* cubic Hf3N4 (space group I-43d), under uniaxial strain of +3% in the [110] direction, other dimensions fixed: HSE06 hybrid DFT calculated minimum direct band gap 1.934 eV, elastic strain energy 9.465 meV per atom, σ (uniaxial, tension positive) 8.097 GPa [experiment: unstrained Hf3N4 (I-43d): band gap 1.8 eV (at an unstated temperature, by x-ray absorption and emission)]
* Al2B2P3As (space group P3m1): PBEsol+D3(BJ) (remark: doubtful: the gap is so narrow that the bands may be crossed or inverted) calculated minimum direct band gap 0.398 eV
* RbLuTe2 (space group R-3m): HSE12s calculated minimum direct band gap 2.960 eV
* Tl2SiCl6 (space group Fm-3m): RS-DDH calculated minimum direct band gap 5.600 eV
* K2HfCl2I4 (space group C2/m), +1.2% strain applied along the [001] axis: evGW@r2SCAN calculated minimum direct band gap 5.058 eV
* Mg3Zn4O7 (space group R3m), biaxially strained by +1% in the (0001) plane: HISS calculated minimum direct band gap 3.875 eV
* Au2InScSe3S (space group P1): r2SCAN-L calculated minimum direct band gap 1.361 eV
* K2HfWO6 (space group Fm-3m): TPSSh calculated minimum direct band gap 2.865 eV
* zinc blende BeSe: DFT-LDA calculated minimum direct band gap 4.087 eV [experiment: smallest direct gap 5.5 eV (zincblende, direct gap at zone centre)]
* MgCd5S6 (space group Cm): r2SCAN+rVV10 calculated minimum direct band gap 1.866 eV
* CsRb3K2As2 (space group P3m1), +2% uniaxial strain along [0001]: MS-PBEl calculated minimum direct band gap 0.518 eV
* Ba2LaNbO6 (space group I4/m): HSE06 hybrid DFT calculated minimum direct band gap 4.730 eV
* BeHg3S4 (space group I-42m): r2SCAN+D3(BJ)-ATM calculated minimum direct band gap 0.821 eV
* Rb2CdO2 (space group I4/mmm): HSE06 hybrid DFT calculated minimum direct band gap 2.986 eV
* HgSnS (space group Pmn2_1): sX-LDA calculated minimum direct band gap 1.304 eV, hole eff. mass (directional harmonic avg.) 0.334 m_e
* Ba2NF (space group R-3m), pressure: 8 GPa: r2SCAN+D4 calculated minimum direct band gap 0.877 eV
* Re2S3Te (space group Pm): HSE06+D3(BJ) (remark: doubtful) calculated minimum direct band gap 1.064 eV
* InGaAl4N6 (space group Cm): HSEsol+SOC calculated minimum direct band gap 3.582 eV
* SnGe2Si5 (space group Pmm2), biaxially strained by -1.2% in the (100) plane: mBJ calculated minimum direct band gap 0.759 eV
* Na2YBiO4 (space group P2/m), pressure: 5 GPa: HSE12 calculated minimum direct band gap 3.822 eV
* Ca3Sc4O9 (space group R-3): DFT (PBEsol) calculated minimum direct band gap 3.756 eV
* SrN6 (space group Fddd): HSE06 hybrid DFT calculated minimum direct band gap 5.007 eV
* half-Heusler HfPtGe (space group F-43m), +1.2% strain applied along the [001] axis: HSE06 hybrid DFT calculated minimum direct band gap 1.940 eV, elastic strain energy 1.188 meV per atom, σ (uniaxial, tension positive) 1.651 GPa
* CsRbK2ZnSb2 (space group R3m): DFT-LDA calculated minimum direct band gap 0.875 eV
* AgHS (space group Aem2), biaxially strained by +1.5% in the (100) plane: LC-ωPBE calculated minimum direct band gap 8.743 eV
* Au3N (space group Pm-3m): HSE06 hybrid DFT calculated minimum direct band gap 1.754 eV, hole eff. mass (directional harmonic avg.) 0.195 m_e, G_Hill 27.93 GPa, polycrystalline Young's modulus (Hill) 77.13 GPa, elastic tensor component C11 188.8 GPa, elastic tensor component C12 67.63 GPa
* BaMg3S4 (space group P63/mmc), on the lattice of BaMg3Se4: DD-RSH-CAM calculated minimum direct band gap 3.313 eV
* Na2TlBiI4Br2 (space group P1): MN15-L calculated minimum direct band gap 2.843 eV
* GeSi7 (space group P-4m2), biaxially strained by +4.5% in the (001) plane: HSE06 hybrid DFT calculated minimum direct band gap 0.589 eV
* BiInO3 (space group R3c): BEEF-vdW calculated minimum direct band gap 3.423 eV
* hexagonal HgO, +4.5% (11-20) biaxial strain, out-of-plane dimension fixed: HSE12s calculated minimum direct band gap 3.111 eV
* Zn7Se4S2Te (space group Cm), +1.8% shear deformation between [001] and [010]: r2SCAN meta-GGA calculated minimum direct band gap 1.447 eV